Simulation summary

LiN3 in C2/m by r2SCAN+D3 -> unit-cell edge length a 5.488 Å, lattice constant b 3.268 Å, unit-cell edge length c 4.827 Å, β 104.59 ° [experiment: a = 5.627, b = 3.319, c = 4.979 Å (on the paper's own axes)]